Computed values

molybdenum selenide (MoSe$_2$), 2D sheet
functional: PBEsol
ionization potential (IP): 5.39 eV

(1 0 0)-oriented SbSe$_3$ surface [No. 123], 5.8 Å thick film
functional: r2SCAN
E$_{vac}$ − E$_F$: 5.59 eV

(0 1 0)-oriented Al$_2$As$_2$GaP surface [No. 44], 18.0 Å thick film
functional: MACE-MPA-0+D3(BJ) (machine-learned potential)
specific surface energy: 0.91 J m⁻²

Ge3Si5 [Cm], neutral Ge vacancy (site 1 of 3), 32-atom cell, Ge-rich
functional: PBEsol
formation energy: 3.01 eV

LiNaNbO$_6$Ta [No. 146]
functional: PBE
mass density: 5.682 g/cm3
mean NN distance: 1.983 Å
lattice parameter along the a axis: 5.389 Å
c-axis length: 13.94 Å
average distance d$_{avg}$ from Ta to the 6 nearest atoms: 2.014 Å
average distance d$_{avg}$ from Nb to the 6 nearest atoms: 2.010 Å

PtSe$_2$Te$_2$Zr, substitutional bismuth impurity at the tellurium site (Bi$_{Te}$) (next to 2 Pt and 1 Zr) in a sheet, 8.33% Bi-doped
functional: PBE
remark: doubtful
E$_{vac}$ − E$_F$: 4.95 eV

ordered Ge$_{0.5}$Sn$_{0.5}$O$_2$ [No. 47]
functional: SevenNet-0 (machine-learned potential)
E$_{form}$: -1.60 eV atom⁻¹

barium lanthanum hafnium oxide (BaLa$_2$HfO$_6$), slab cut parallel to the (001) plane, thickness: approx. 9 Å, indexing: ordered cell, substitution: Bi for outermost La
functional: HSE06@PBE
calculated E$_g$: 4.21 eV

(1 0 0)-oriented o-HfO$_2$ surface [No. 29], 5.3 Å thick film
functional: HSE06@PBE
electron affinity: 2.62 eV
experimental value: HfO2 (phase not stated): electron affinity 2.7 eV

zirconium chloride (ZrCl$_4$) [No. 2], substitutional sulfur impurity at the chlorine site (S$_{Cl}$) (2-fold site), 1/24 substitution
functional: PBE+D3(BJ)
M$_{tot}$ per cell: 1.002 μ_B
largest local spin magnetic moment μ$_{spin}$: 0.482 μ_B

(0 0 1)-oriented α-NaO$_3$V surface, 5.5 Å thick film
functional: PET-MAD-S 1.6 (machine-learned potential)
specific surface energy: 0.43 J m⁻²

ordered NiGe$_{0.5}$Si$_{0.5}$ [No. 25]
functional: PBE
atomic volume: 12.6 Å³/atom

hafnium magnesium boride (HfMgB$_4$) [No. 71]
functional: PET-MAD-S 1.6 (machine-learned potential)
atomic volume: 9.7 Å³/atom

marcasite FeTe$_2$
functional: r2SCAN
lattice parameter along the a axis: 5.246 Å
b-axis lattice constant: 6.245 Å
c-axis length: 3.880 Å
mass density: 8.125 g/cm3
mean NN distance: 2.554 Å
average distance d$_{avg}$ from Te to the 3 nearest atoms: 2.563 Å
experimental value: a = 5.26 Å (ε, oP6, on the paper's own axes), density 8.094 g/cm³ (300 K)

O$_2$Si [No. 20]
functional: non-SCC DFTB (tight binding)
atomic volume: 13.9 Å³/atom
experimental value: volume 15.08 Å³/atom (diffraction)

rock-salt PbTe [Fm-3m], Se substituting for Te, 1 in 16
functional: HSE06@PBE
calculated largest energy gap near the Fermi level: 0.767 eV
calculated occupied-unoccupied gap: 0.767 eV
experimental value: undoped PbTe (Fm-3m): band gap 0.3 eV (approximate)

AlBN$_2$ [No. 8]
functional: HSE06@PBE
calculated E$_g$: 3.70 eV

zirconium oxide (ZrO$_2$) [No. 12], (1 0 0) surface plane, 12.6 Å thick film
functional: r2SCAN
ionization potential (IP): 7.44 eV

1T-SnSe2 [P-3m1], sheet, 2 layers
functional: PBEsol+D3(BJ)
ionization potential (IP): 5.96 eV

Ba3Pb2Ge7 [C2/m]
functional: PET-OMAD-S (machine-learned potential)
compression modulus: 38 GPa

Ru-Ir compound RuIr [No. 166], (11$\bar{2}$0) surface plane, 5.4 Å thick film
functional: PBEsol
DOS within ~0.2 eV of E$_F$: 1.173 states/eV per atom

Li6CdZn [R-3m], Cu substituting for Li (next to 1 Cd, 10 Li and 3 Zn), 1 in 24
functional: PBEsol
substitution energy E$_{sub}$: 0.02 eV

fluorite-type PtGa2 [Fm-3m], neutral Ga vacancy, 24-atom cell, Pt-rich
functional: PBE
remark: doubtful
formation energy: 0.40 eV

C$_4$HfSi$_2$Zr [No. 8]
functional: PET-MAD-S 1.6 (machine-learned potential)
compression modulus: 176 GPa